Computed values

Crystal & Symmetry & Case & Method & Theoretical minimum direct band gap [eV] & experimental value \\
\hline
ScAlN2 & P4/mmm & -0.8% biaxial strain in the (100) plane & HSE06 & 1.752 & - \\
ordered Hg0.5Zn0.5S & Cm, No. 8 & -3% uniaxial strain along [010] & HSE06@PBE & 1.361 & - \\
CaF2 & Fm-3m & +2.25% shear strain between [001] and [110] & HSEsol & 9.634 & unstrained CaF2 (fluorite, Fm-3m): smallest direct gap = 11.7 eV (single crystal, Γ15-Γ1 interband transition, above exciton peak, reflection spectra) \\
Sc2GaIn3N6 & Cm, No. 8 & - & mBJ & 2.478 & - \\
GeSi3 & P-6m2 & +0.75% biaxial strain in the (11-20) plane & PBEsol & 0.609 & - \\
SrTiO3 & P4/mbm & +0.8% biaxial strain in the (110) plane & PBEsol & 1.862 & unstrained SrTiO3 (perovskite, Pm-3m): smallest direct gap = 3.75 eV (ellipsometry) \\
WMoS4 & P-3m1 & -1% biaxial strain in the (0001) plane & LDA & 1.639 & unstrained WMoS4 (alloy, P63/mmc): smallest direct gap = 1.92 eV (80 K, reflectance) \\
PbGe2S3 & P-3m1, No. 164 & - & PBE0 & 1.024 & - \\